Calculated properties

TaV₂ Laves phase (space group No. 227), -1% [110] uniaxial strain
functional: r2SCAN
remark: without LO-TO splitting
ω_max(Γ): 358 cm-1

tetragonal CaMgAu₂ (space group No. 123)
functional: HSE06
remark: without LO-TO splitting
ω_max(Γ): 231 cm-1

rhombohedral VS₂ (space group No. 160), -2.4% [11̄00] uniaxial strain
functional: r²SCAN+D3(BJ)
remark: without LO-TO splitting
ω_max(Γ): 449 cm-1
expt.: unstrained VS2 (P-3m1): highest zone-centre phonon = 390 cm⁻¹ (powder, 5 K, far-infrared absorption in a CsI pellet)

monoclinic Tl₂MoO₂S₂ (space group No. 15)
functional: r2SCAN
remark: without LO-TO splitting
ω_max(Γ): 861 cm-1

orthorhombic TaPd₂ (space group No. 63), -0.8% biaxial strain parallel to (001)
functional: r2SCAN
remark: without LO-TO splitting
ω_max(Γ): 227 cm-1

monoclinic SrMg₃SnN₄ (space group No. 8)
functional: r2SCAN
remark: without LO-TO splitting
ω_max(Γ): 714 cm-1

tetragonal Ga₂AlP₃ (space group No. 119), under 4.5 GPa
functional: PBEsol
remark: without LO-TO splitting
ω_max(Γ): 468 cm-1

tetragonal In₂Al₂SbAs₃ (space group No. 115), +1.5% [001] uniaxial strain
functional: LDA
remark: without LO-TO splitting
ω_max(Γ): 357 cm-1

TiCu2Al (space group Fm-3m), +3% uniaxial strain along [110]
functional: PET-OMat-S (machine-learned potential)
remark: without LO-TO splitting
ω_max(Γ): 293 cm-1

Hf3WC4 (space group Pm-3m)
functional: r2SCAN
remark: without LO-TO splitting
ω_max(Γ): 589 cm-1

tetragonal TiGeAs (space group No. 129)
functional: PBEsol
remark: without LO-TO splitting
ω_max(Γ): 277 cm-1

α-As₂Se₃, uniaxial ε_[001] = -3%, ε_⊥ = 0
functional: rVV10
remark: without LO-TO splitting
ω_max(Γ): 258 cm-1

tetragonal W₂Mo₂Si₇Ge (space group No. 107), under 1.5 GPa
functional: PET-MAD-S 1.6 (machine-learned potential)
remark: without LO-TO splitting
ω_max(Γ): 435 cm-1

cubic LuCu₄In (space group No. 216)
functional: PBEsol
remark: without LO-TO splitting
ω_max(Γ): 290 cm-1

tetragonal NaH₄WNS₄ (space group No. 82)
functional: PET-MAD-S 1.6+D3(BJ) (machine-learned potential)
remark: without LO-TO splitting
ω_max(Γ): 3242 cm-1

trigonal Pb₅HgSe₃Te₃ (space group No. 156)
functional: GFN1-xTB (tight binding)
remark: without LO-TO splitting
ω_max(Γ): 191 cm-1

TaTi2SiC4 (space group P3m1)
functional: HSEsol
remark: without LO-TO splitting
ω_max(Γ): 785 cm-1

tetragonal CsKCd₂As₂ (space group No. 99)
functional: r2SCAN
remark: without LO-TO splitting
ω_max(Γ): 173 cm-1

orthorhombic CClN (space group No. 59), under 3 GPa
functional: LDA
remark: without LO-TO splitting
ω_max(Γ): 2248 cm-1
expt.: CClN (Pmmn) at ambient pressure: highest zone-centre phonon = 2210 cm⁻¹ (polycrystal, 78 K, Raman)

monoclinic SbSeCl (space group No. 12)
functional: HSE06+D3
remark: without LO-TO splitting
ω_max(Γ): 242 cm-1

tetragonal Ta₃W₂Mo (space group No. 123)
functional: PBEsol
remark: without LO-TO splitting
ω_max(Γ): 229 cm-1

rhombohedral NiTe (space group No. 166)
functional: r²SCAN+rVV10
remark: without LO-TO splitting
ω_max(Γ): 248 cm-1

trigonal Be₃Zn₅S₈ (space group No. 156)
functional: PBEsol
remark: without LO-TO splitting
ω_max(Γ): 622 cm-1

hexagonal Ca₂Cu₂AsSb (space group No. 187), (101̄0) plane strained biaxially by +2.4%, remaining dimensions unchanged
functional: PBEsol
remark: without LO-TO splitting
ω_max(Γ): 227 cm-1